Computed values

Ga2AlPSe3 [Cm]
functional: LAK
reciprocal of the direction-averaged inverse hole effective mass: 0.914 m₀

Hg3 Te4 Zn1 [Fmm2]
functional: DFT (r2SCAN)
volume: 33.7 A^3/atom

Ca1 N2 O8 Ti1 [C2/m]
functional: DFT (r2SCAN)
remark: doubtful
electron effective mass: 1.76 m₀

Be1 Mg3 S2 Se2 [R3m]
functional: rSCAN
electron effective mass: 0.27 m₀

Al2 Ga1 Mn1 [P63/mmc], up-up-down-down magnetic structure
functional: DFT-PBEsol
magnetic moment per atom: 0.00 μ_B/atom

Sr2Co3O3S2 [Pbam], on the lattice of Sr2Fe3O3S2
functional: DFT (r2SCAN)
electronic DOS in a window of about ±0.4 eV centered on the Fermi energy: 0.339 states/eV per atom
spin polarisation near the Fermi level: -44.90 %
largest on-site spin moment: 2.388 Bohr magnetons

cubic perovskite RbUO3
functional: DFT (r2SCAN)
largest on-site spin moment: 1.086 Bohr magnetons
experiment: ordered moment 0.2 μB (for U, low-temperature neutron powder diffraction)

As3 Cd2 Cs1 Mg2 [P-4m2]
functional: hybrid DFT (HSE06)
volume: 27.6 A^3/atom

Co1 Ir2 Y2 [Immm], at 15 GPa
functional: AM05
electronic DOS in a window of about ±0.2 eV centered on the Fermi energy: 0.989 states/eV per atom
spin polarisation near the Fermi level: -44.21 %
largest on-site spin moment: 0.814 Bohr magnetons

Ga2 Mg1 N4 Si1 [Pmm2]
functional: DFT (r2SCAN)
Voigt–Reuss–Hill shear modulus: 104.6 GPa
polycrystalline Young's modulus (Hill): 263.4 GPa
Poisson's ratio (Voigt–Reuss–Hill average): 0.260
longitudinal sound velocity vl (polycrystalline): 8.329 km/s
transverse elastic wave velocity in the polycrystal: 4.744 km/s

Ag1 Cu3 Zn4 [P4/mmm]
functional: DFT (LDA)
electronic DOS in a window of about ±0.2 eV centered on the Fermi energy: 0.244 states/eV per atom

Cr3AlN2 [P63/mmc], on the lattice of Ti3AlN2
functional: DFT (r2SCAN)
nearest-neighbor distance averaged over all atoms: 2.187 Å
first-shell ⟨d⟩ at the Cr site: 2.090 Å

Cu1 Nd1 Sn3 [I4mm]
functional: DFT-PBEsol
remark: not the ground state
crystal density: 7.761 g/cm³
nearest-neighbor distance averaged over all atoms: 2.715 Å
a: 4.832 Å
unit-cell parameter c: 10.33 Å
first-shell ⟨d⟩ at the Sn site: 3.053 Å

As1 C2 Cl4 N3 [Cmcm], in the C2Cl4N3P lattice
functional: HSE06+D3(BJ)
theoretical band gap Eg: 4.20 eV

Hf1 Ni3 Pd1 Sb4 Zr2 [Pm], under biaxial strain of -1.6% in the (001) plane
functional: r2SCAN-L
electronic DOS in a window of about ±0.4 eV centered on the Fermi energy: 0.475 states/eV per atom

α-B2O3 [P3121], -1.5% uniaxial strain along [0001]
functional: DFT (LDA)
electron effective mass: 1.69 m₀